First-principles data

| Crystal | Symmetry | System | measured | Functional | Remark | Result |
|---|---|---|---|---|---|---|
| trigonal PtTaSe4 | #164 | - | - | DFT-LDA | - | density of states within about 0.2 eV of the Fermi level 0.386 states/eV per atom |
| rhombohedral MnCr3Se8 | #166 | -4.5% equibiaxial strain in (0001) | - | rev-vdW-DF2 | - | magnetic moment 0.78 μB per atom |
| cubic perovskite TiBaO3 | - | - | volume 12.86 Å³/atom (diffraction) | DFT (PBEsol) | - | volume 12.6 Å³ per atom |
| monoclinic AgRhP2O8 | #12 | +3% equibiaxial strain in (001) | - | PBEsol+SOC | - | calculated band gap 0.00 eV |
| TiAlO3 | R-3 | +1.5% biaxial strain in the (0001) plane, other dimensions held | - | MACE-MPA-0 (machine-learned potential) | - | energy relative to the unstrained cell 6.639 meV/atom; mean in-plane stress, positive in tension 7.062 GPa |
| monoclinic MnLaO3 | #12 | - | MnLaO3 (Pnma): density 6.57 g/cm³ | r2SCAN meta-GGA | not the ground state | density 6.616 g/cm³; mean distance to the nearest neighbour 1.992 Å; lattice constant a 9.540 Å; lattice constant b 5.474 Å; lattice constant c 5.577 Å; β of the conventional cell 123.5 ° |
| orthorhombic MnLiN | #31 | - | - | AM05+SOC | - | magnetic moment 0.30 μB per atom |
| monoclinic CdKFBrCl | #6 | ordered, space group Pm, 43% unlike pairs | - | AM05 | doubtful: it includes the strain energy of another functional's geometry | energy relative to the Pm order with 57% unlike pairs 0.628 meV/atom |
| Zn2Hg2Se3S | Pm | - | - | SevenNet-0 (machine-learned potential) | - | shear modulus (Hill average) 15.06 GPa; Young's modulus (Hill average) 40.93 GPa; Poisson's ratio (Hill average) 0.359; longitudinal speed of sound in a polycrystal 3.282 km/s; transverse speed of sound in a polycrystal 1.540 km/s; elastic Debye temperature 173.8 K |
| rhombohedral NaCl3 | #166 | - | - | vdW-DF-cx | - | volume 29.4 Å³ per atom |
| tetragonal Au2Cr | #139 | - | - | PBEsol+SOC | - | density of states within about 0.4 eV of the Fermi level 0.701 states/eV per atom; largest spin moment on one atom 3.321 μB; largest orbital moment on one atom, in size 0.043 μB |
| monoclinic AlAuLa | #12 | - | - | r2SCAN meta-GGA | - | density of states within about 0.2 eV of the Fermi level 0.566 states/eV per atom; shear modulus (Hill average) 21.80 GPa; Young's modulus (Hill average) 58.90 GPa; Poisson's ratio (Hill average) 0.351; longitudinal speed of sound in a polycrystal 3.460 km/s; transverse speed of sound in a polycrystal 1.659 km/s |